Simulation summary

Compound, Space group, Functional, Atomic volume [A^3/atom], experimental value
monoclinic InSe, C2/m, r²SCAN+D4, 27.3, -
CoTa2, "I4/mcm, No. 140", PET-OMat-S (machine-learned potential), 15.5, volume 15.49 Å³/atom (diffraction)
CrWNb2N2, "P4mm, No. 99", PBE, 11.9, -
InAgTeSe, "Pmm2, No. 25", PBE, 32.2, -
alpha-cristobalite SiO2, "P4_12_12, No. 92", PBE, 13.5, "volume 14.11 Å³/atom (10 K, diffraction)"
ZnCd2S2Te, "P1, No. 1", Stillinger-Weber (force field), 25.8, -
TiZrPb2O6, "I4mm, No. 107", r2SCAN, 13.6, -
Cu2GeTe3, Imm2, PBEsol, 26.2, -
wurtzite SiC, -, LDA, 10.1, volume 10.34 Å³/atom (diffraction)
In4AsN3, "P-43m, No. 215", PET-MAD-S 1.6 (machine-learned potential), 18.3, -
Sr3GaN3, P63/m, PET-OMat-S (machine-learned potential), 19.6, "volume 19.25 Å³/atom (235 K, diffraction)"
NbSbO5, "Cc, No. 9", MACE-MPA-0 (machine-learned potential), 12.4, -
ZrTiNbN3, C2, PBEsol, 10.6, -
open-framework Si (Si24), "Cmcm, No. 63", MACE-MPA-0 (machine-learned potential), 21.7, "Si (Fd-3m): volume 20.02 Å³/atom (298 K, diffraction)"
anatase (TiO2), -, rigid-ion Morse (force field), 11.4, "volume 11.37 Å³/atom (298 K, diffraction)"
SnZrS4, "P2/m, No. 10", PET-OMat-S+D3(BJ) (machine-learned potential), 22.3, -